Ge1 N4 Si2 [Imma], (001)-plane biaxial strain: +0.8%
functional: HSE06@PBE
theoretical band-gap energy: 3.13 eV

Cd5 Hg1 Se3 Te3 [Cm]
functional: DFT-LDA
theoretical band-gap energy: 0.00 eV

HfIn [Pm-3m]
functional: vdW-DF-cx
remark: without LO-TO splitting
highest optical phonon frequency at Γ: 150 cm-1

Ga2 Sn1 V9 [Pmmm]
functional: DFT (PBE)
unit-cell parameter a: 4.840 Å
cell parameter along the b axis: 4.869 Å
unit-cell edge length c: 14.53 Å

ordered Mg₀.₇₅Zn₀.₂₅O [Cmmm], under uniaxial strain of -2.4% in the [010] direction
functional: PET-OMat-S (machine-learned potential)
E_strained − E_unstrained: 3.491 meV atom⁻¹
uniaxial stress (tension positive): -4.908 GPa

C1 O4 Si1 [P2]
functional: HSE06@PBE
theoretical band-gap energy: 8.62 eV

Cu1 S1, sheet
functional: HSE06 hybrid DFT
remark: doubtful: this k-mesh is coarse for a metal
work function Φ: 6.32 eV

Ca2HgSb [Fm-3m], +2% biaxial strain in the (111) plane
functional: DFT-LDA
DOS near E_F (about ±0.2 eV): 0.723 states/eV per atom
mean Fermi speed: 5.658 10⁵ m/s
average of the two in-plane principal stresses (tension taken as positive): 1.673 GPa

Ge1 Pt1 Sb2 Te5 [P3m1], +1.5% (0001) biaxial strain, out-of-plane dimension fixed
functional: rev-vdW-DF2
nearest-neighbor distance averaged over all atoms: 2.927 Å
minimum distance from Pt to its nearest neighbors: 2.790 Å
d_max from Pt to its first coordination shell: 2.797 Å

cubic CsCdCl3 [Pm-3m]
functional: r2SCAN+rVV10
theoretical band-gap energy: 2.47 eV
experimental value: CsCdCl3 (P63/mmc): optical gap = 4.75 eV (optical absorption)

Fe3 Ni1 Sb4 [P2/m]
functional: DFT (PBEsol)
remark: doubtful
volume per atom: 16.7 Å^3/atom

ordered In₀.₂₅Ga₀.₇₅Sb [Pm], under uniaxial strain of -3% in the [001] direction
functional: DFT (PBE)
d_max from Sb to its first coordination shell: 2.847 Å
⟨ε_⊥⟩: 0.761 %

Th2Zn [I4/mcm]
functional: PET-OMat-S (machine-learned potential)
B_0: 67 GPa

hexagonal Fe₃Sn, (0001)-plane biaxial strain: +1%
functional: DFT (PBE)
lattice strain Δd/d_0 of the (0001) planes: -0.709 %

La1 O6 Sc2 Y1 [I-42m]
functional: DFT (PBE)
theoretical min. direct gap: 3.321 eV

ordered GeS₀.₂₅Se₀.₇₅ [Pm]
functional: r2SCAN+rVV10
theoretical band-gap energy: 0.95 eV
experimental value: GeS0.25Se0.75 (alloy, Pnma): band gap = 1.27 eV (nanostructure, diffuse reflectance)

TiHfSiGe [Pmmm]
functional: rev-vdW-DF2
remark: doubtful: it includes the strain energy of another functional's geometry
ΔH_f: -0.47 eV/atom

PbSi3CGe3 [Pmm2]
functional: DFT (PBEsol)
volume per atom: 20.3 Å^3/atom

Mo1 Se8 Zr1 [P422]
functional: SevenNet-l3i5 (machine-learned potential)
B_0: 32 GPa

Ba1 Cr1 Sb2 [I4/mmm]
functional: r2SCAN meta-GGA
DOS near E_F (about ±0.2 eV): 0.670 states/eV per atom
largest atomic spin magnetic moment: 3.741 μB

ordered Zr₀.₆Ti₀.₄N [C2/m], sheared by +4.5% between the [001] and [010] axes
functional: revPBE
DOS near E_F (about ±0.2 eV): 0.394 states/eV per atom

Co2 Ge4 Ni1 Pd1 [Pm], under uniaxial strain of +2% in the [010] direction
functional: DFT (PBEsol)
volume per atom: 13.7 Å^3/atom

Mn3 O4 [Fdd2]
functional: PET-OMat-S (machine-learned potential)
remark: doubtful
volume per atom: 12.0 Å^3/atom
experimental value: Mn3 O4 (I41/amd): volume = 11.22 Å³/atom (diffraction)

ordered Sn₀.₂Si₀.₈C [I-4m2], at a pressure of 15 GPa
functional: DFT (PBE)
volume per atom: 10.8 Å^3/atom

β-SnS [Cmcm], (100)-plane biaxial strain: -1%
functional: DFT (PBE)
volume per atom: 24.5 Å^3/atom
experimental value: unstrained SnS (Pnma): volume = 24.19 Å³/atom (diffraction)

Ag1 F2 Li1 [Pmn2₁]
functional: DFT-LDA
volume per atom: 11.7 Å^3/atom

As3 Cs1 Hg4 [P4/mmm]
functional: DFT (PBEsol)
remark: doubtful: it relaxed to a cell whose proportions differ from the given one's by over 8%
DOS near E_F (about ±0.2 eV): 0.300 states/eV per atom

Mg3 S3 Se1 Zn1 [Pmm2], (001)-plane biaxial strain: -3%
functional: DFT (PBEsol)
unit-cell parameter a: 3.863 Å
cell parameter along the b axis: 7.797 Å
unit-cell edge length c: 5.841 Å
density: 2.959 g/cm^3
nearest-neighbor distance averaged over all atoms: 2.395 Å
minimum distance from S to its nearest neighbors: 2.335 Å

Ca2 O4 Ru1 [Cmce]
functional: DFT-LDA
DOS near E_F (about ±0.4 eV): 0.475 states/eV per atom
spin polarization near the Fermi level: -13.32 %
largest atomic spin magnetic moment: 0.723 μB
experimental value: Ca2 O4 Ru1 (Pbca): ordered moment = 1.3 μB (for Ru, by neutron diffraction, on a powder)

O6 Pb2 Sn1 Ti1 [Fm-3m]
functional: DFT (PBE)
electron effective mass: 0.31 mₑ

Al1 As2 B3 N2 [P3m1]
functional: r2SCAN+rVV10
volume per atom: 12.6 Å^3/atom

Al2 In1 P3 [P3m1], at a pressure of 6 GPa
functional: DFT (PBE)
static ε_r: 10.9